| formula | symmetry | system | theory | remark | volume [Å³/atom] | expt. |
|---|---|---|---|---|---|---|
| laitakarite (Bi4Se3) | - | -2.4% uniaxial strain along [0001] | rVV10 | - | 31.6 | unstrained Bi4Se3 (R-3m): volume 30.08 Å³/atom (diffraction) |
| WMo2Se6 | P-6m2 | +1.5% biaxial strain in the (0001) plane | GFN1-xTB (tight binding) | doubtful: it relaxed to a cell whose proportions differ from the given one's by over 8% | 20.6 | - |
| FeCoCd | P3m1 | - | PET-OMat-S (machine-learned potential) | - | 14.2 | - |
| La2S2HF | Pmmn | - | HSE06 hybrid DFT | - | 18.8 | - |